Simulation summary

- monoclinic BaBr6 in C2/c: r2SCAN volume 36.3 Å³ per atom
- PbBiCu4FeS6 in Pmc21: r2SCAN volume 19.3 Å³ per atom; vs experimental value: volume 19.46 Å³/atom (diffraction)
- orthorhombic AuNa2P in Cmcm: r2SCAN+rVV10 volume 20.9 Å³ per atom
- tetragonal HfPtGd2O4 in P4/mmm: PBE volume 15.2 Å³ per atom
- cubic InAu2Sm in Fm-3m: PBE volume 22.2 Å³ per atom; vs experimental value: volume 21.19 Å³/atom (diffraction)
- V4O7 in P-1: r2SCAN+U volume 10.1 Å³ per atom; vs experimental value: volume 9.82 Å³/atom (diffraction)
- rhombohedral U2PS in R-3m: r2SCAN+rVV10 volume 22.1 Å³ per atom
- Gd2Ir3Ga in R-3m: r2SCAN volume 18.0 Å³ per atom
- tetragonal Rh4ThB4 in P4_2/nmc: r2SCAN volume 12.1 Å³ per atom
- triclinic CoCs3Se3 in P-1: r2SCAN+rVV10 volume 35.9 Å³ per atom
- hexagonal SnVTi2B4 in P-6m2: r2SCAN volume 10.8 Å³ per atom
- orthorhombic boron nitride in Fmm2: vdW-DF-cx volume 8.9 Å³ per atom; vs experimental value: BN (F-43m): volume 5.91 Å³/atom (diffraction)
- LiCaSb in Pnma: r2SCAN+rVV10 volume 24.2 Å³ per atom
- tetragonal Cu3BaH5 in I4/mcm: r2SCAN volume 12.5 Å³ per atom
- trigonal MnCoF6 in P312: r2SCAN+U volume 11.2 Å³ per atom
- cubic PdAgRb2Cl6 in Fm-3m: r2SCAN+rVV10 volume 25.0 Å³ per atom
- Cs2ZnBrCl3 in P21/m: HSEsol volume 35.0 Å³ per atom
- tetragonal Al2Zn2Ni3Co in P4/mmm: r2SCAN volume 11.5 Å³ per atom
- Cr2B2O5 in P-1: r2SCAN+U volume 10.4 Å³ per atom
- hexagonal SnCdLa in P6_3/mmc: PBE volume 28.2 Å³ per atom
- hexagonal BaNaAs in P6_3/mmc: HSE06 volume 30.3 Å³ per atom
- tetragonal lanthanum silver oxysulfide in P4/nmm: r2SCAN volume 18.8 Å³ per atom; vs experimental value: volume 18.53 Å³/atom (diffraction)
- cubic Ag3SrO4 in Pm-3n: r2SCAN volume 13.9 Å³ per atom
- tetragonal GeSi2O6 in I-42d: r2SCAN volume 15.1 Å³ per atom
- orthorhombic MnMoSi in Amm2: r2SCAN volume 12.7 Å³ per atom
- hexagonal Pt3Y5 in P6_3/mcm: r2SCAN volume 23.9 Å³ per atom
- Li3La3Bi4 in I-43d: r2SCAN+rVV10 volume 26.5 Å³ per atom
- RhBe4Ge in F-43m: r2SCAN volume 9.8 Å³ per atom
- triclinic Ga11Hg7Ge7P25 in P1: r2SCAN volume 21.4 Å³ per atom
- orthorhombic ZnPdEu in Pnma: r2SCAN volume 20.9 Å³ per atom
- K3As2F9 in R32: r2SCAN+rVV10 volume 18.6 Å³ per atom
- Rb2NaLiTe2 in P-4m2: r2SCAN volume 35.3 Å³ per atom